First-principles data

potassium scandium niobium sulfide (KSc2NbS4) in P2/c, #13 / DFT (r2SCAN) / volume 20.3 Å³ per atom
Bi2Si4O11 in P42/m / DFT (r2SCAN) / volume 16.6 Å³ per atom
AsPS3 in P2_1/c, #14 / r²SCAN+rVV10 / volume 23.1 Å³ per atom
Hf19C12Te5 in P3m1, #156 / DFT (r2SCAN) / volume 15.9 Å³ per atom
KBa3Hf2TaO10 in P4/mmm, #123 / DFT (r2SCAN) / volume 15.1 Å³ per atom
Ba7Bi8TeCl40 in P2, no spin / HSEsol / volume 34.4 Å³ per atom
Rh-Pt-Be compound Rh4Pt2Be5 in I4mm, #107 / DFT-LDA / volume 10.7 Å³ per atom
ordered In0.5Ga0.5S in Cmc2_1, #36 / r²SCAN+rVV10 / volume 23.9 Å³ per atom
lead chloride iodide in Pnma, #62 / r²SCAN+rVV10 / volume 30.1 Å³ per atom
zirconium tungstate in P2_1/m, #11 / r²SCAN+rVV10 / volume 12.5 Å³ per atom [measured: ZrW2O8 (P213): volume = 17.44 Å³/atom (diffraction)]
NiFeHfTi2Mo18S41 in P1, #1 / DFT (r2SCAN) / volume 18.5 Å³ per atom
KNaSi4O9 in R3 / DFT (r2SCAN) / volume 15.2 Å³ per atom
Pb2AcIClF5 in C2, #5 / r²SCAN+rVV10 / volume 19.3 Å³ per atom
Y6(NH2)2As5 in C2/m, #12 / r²SCAN+D4 / volume 19.1 Å³ per atom
CsScTeSe in P2_1/m, #11 / r²SCAN+rVV10 / volume 32.1 Å³ per atom
Zr-Au-Sn compound Zr3Au4Sn4 in I-42m, #121 / DFT (r2SCAN) / volume 24.3 Å³ per atom